DFT results

With revPBE, we obtain for Pt2NI in P-4m2 a density of states N(E) averaged over approximately EF ± 0.2 eV of 0.472 states/eV per atom and a Fermi-surface average of vF of 2.587 10⁵ m/s.

With GGA-PBE, we obtain for SrCd3O4 in Pm-3m (using the SrEu3O4 cell parameters) a Hill shear modulus of 29.75 GPa, a VRH-averaged elastic modulus E of 75.78 GPa, a C11 of 75.05 GPa, a C12 of 46.14 GPa, a C44 of 48.04 GPa and a Poisson's ratio νH in the Hill approximation of 0.274.

Calculations on LiScAs2O7 in C2 (under uniaxial strain of -2.4% in the [100] direction) with GGA-PBEsol yield a theoretical energy band gap of 3.64 eV.

With GW (G₀W₀@PBE), we obtain for NaKO in F-43m a theoretical smallest direct gap of 3.288 eV.

With PBE+D3, we obtain for Cu6GaBi in Pmm2 a density of states N(E) averaged over approximately EF ± 0.2 eV of 0.288 states/eV per atom.

With rVV10, we obtain for CaTiO3 in Amm2 a theoretical smallest direct gap of 2.851 eV. Experiment gives CaTiO3 (orthorhombic perovskite, Pnma) a smallest direct gap of 3.5 eV (Gamma-Gamma, approximate).

Calculations on Li2CuTeS3I in Cm with PBEsol0 yield a theoretical smallest direct gap of 2.861 eV.

Calculations on Ca2MgPbGe2 in P-4m2 with GGA-PBE (remark: without LO-TO splitting) yield a top zone-centre optical mode of 226 cm⁻¹.

With GGA-PBE, we obtain for ZnCdNF in P3m1 (under 5 GPa) a density of states N(E) averaged over approximately EF ± 0.2 eV of 0.121 states/eV per atom.

With GFN1-xTB (tight binding), we obtain for In2PAs in P-4m2 (shear strain of +1.5% between the [110] and [001] directions) an elastic strain energy of 0.447 meV atom⁻¹ and a shearing stress of 0.361 GPa.

With PBE+U, we obtain for Co4Pb2O9F2 in C2/m a max. atomic spin moment ms of 2.520 Bohr magnetons.

Calculations on WMoSe2Te2 in P-6m2 with PBE+D3(BJ) yield an orientationally averaged effective hole mass (harmonic average) of 0.589 m_e, a Hill shear modulus of 43.21 GPa, a VRH-averaged elastic modulus E of 102.2 GPa, a C11 of 167.3 GPa and a C12 of 31.74 GPa.

With PBE0@PBE, we obtain for K6Si2O7 in P21/c a theoretical smallest direct gap of 6.107 eV.

Calculations on Ga2CS in R3m with PET-OMat-S (machine-learned potential) yield a lowest zone-centre optic mode frequency (negative when imaginary) of 97.18 cm⁻¹.

Calculations on CuSe in F-43m with SevenNet-0 (machine-learned potential) yield a volume per atom of 20.8 Å³/atom. In the lab, CuSe (P63/mmc) shows a volume of 19.31 Å³/atom (diffraction).

Calculations on SbSn2 in P2 with GGA-PBE (remark: doubtful: it includes the strain energy of another functional's geometry) yield a formation energy per atom of 0.07 eV atom⁻¹.

With GGA-PBEsol, we obtain for La2BiScO6 in P4/mmm a formation energy per atom of -2.48 eV atom⁻¹.

With GGA-PBEsol, we obtain for TlBiO3 in Pm-3m a compression modulus of 113 GPa.

Calculations on B2NP in Amm2 (under 2 GPa) with r²SCAN+D4 (remark: doubtful) yield an orientationally averaged effective hole mass (harmonic average) of 0.448 m_e.

With PET-OMat-S (machine-learned potential), we obtain for Sc2InAl3Mg3O12 in Cm (under biaxial strain of +0.5% in the (001) plane) an elastic strain energy of 0.472 meV atom⁻¹ and a ⟨σ∥⟩ (tension positive) of 1.341 GPa.

With GGA-PBE, we obtain for ZnGa2Se4 in I-4 (on the lattice of ZnIn2Se4) (remark: without LO-TO splitting) a top zone-centre optical mode of 214 cm⁻¹. In the lab, unstrained ZnGa2Se4 (I-4) shows a highest zone-centre phonon of 259 cm⁻¹ (room-temperature Raman).

With r²SCAN, we obtain for InGaPSb in R3m an elastic-constant Debye temperature TD of 284.4 K.

With MACE-MPA-0 (machine-learned potential), we obtain for PtNiSi2 in Pmc21 (under uniaxial strain of +2% in the [010] direction) a volume per atom of 13.8 Å³/atom.

Calculations on Sn4Se5S3 in Cm (under uniaxial strain of +0.5% in the [100] direction) with GGA-PBE yield an a-axis length of 13.35 Å, a b of 7.593 Å, a c of 7.795 Å, a mass per unit volume of 4.979 g/cm3, an average nearest-neighbor distance of 2.670 Å and a shortest Sn–neighbor distance in the first coordination shell of 2.615 Å.

Calculations on anti-K2NiF4-type Ca4P2O (shear strain of +2.25% between the [001] and [110] directions) with GGA-PBEsol yield an average nearest-neighbor distance of 2.507 Å, a shortest Ca–neighbor distance in the first coordination shell of 2.229 Å and a longest Ca bond length in the first coordination shell of 2.845 Å.

With MACE-MPA-0 (machine-learned potential), we obtain for cubic Na3Sb (remark: without LO-TO splitting) a top zone-centre optical mode of 162 cm⁻¹.

With GGA-PBEsol, we obtain for ScCuOTe in Pmm2 a formation energy per atom of -1.42 eV atom⁻¹.

Calculations on Lu2Bi2AsCl in P3m1 with r²SCAN+D3(BJ) yield an a-axis length of 3.858 Å, a c of 26.18 Å, a mass per unit volume of 8.640 g/cm3 and an average nearest-neighbor distance of 2.929 Å.

Calculations on Ta2NbMoC4 in C2/m with GGA-PBEsol yield a theoretical energy band gap of 0.00 eV.

Calculations on Sr2Zn4TlIn in R-3m (using the Sr2Hg4TlIn cell parameters) with GGA-PBEsol yield an average nearest-neighbor distance of 3.206 Å and an average Zn-site bond length (first coordination sphere) of 3.368 Å.

Calculations on Cs3CuF5 in P4/mbm (under uniaxial strain of +3% in the [110] direction) with r²SCAN yield a max. atomic spin moment ms of 0.707 Bohr magnetons, an elastic strain energy of 1.470 meV atom⁻¹ and a uniaxial stress σ (positive in tension) of 0.893 GPa.

With SevenNet-l3i5 (machine-learned potential), we obtain for Mg3HfSn2O9 in P4/mmm (remark: without LO-TO splitting) a top zone-centre optical mode of 843 cm⁻¹.